| crystal | space group | case | functional | result | experiment |
|---|---|---|---|---|---|
| orthorhombic Cu$_3$BrI$_2$ | Imm2, orthorhombic | - | PBEsol | effective mass of electrons 0.14 m0 | - |
| hexagonal KTaSe$_2$ | P6$_3$/mmc, hexagonal | - | PBEsol | atomic volume 22.1 Å³ per atom | - |
| cubic PtLi$_7$ | Fm$\bar{3}$m, cubic | +3% biaxial strain in the (001) plane | LDA | atomic volume 14.7 Å³ per atom | - |
| orthorhombic Ca$_2$RuO$_4$ | Cmce, orthorhombic | at 12 GPa | HSE06 | largest single-site spin moment (m$_{max}$) 1.491 μ_B | Ca2RuO4 (Pbca): ordered moment = 1.3 μB (for Ru, by neutron diffraction, on a powder) |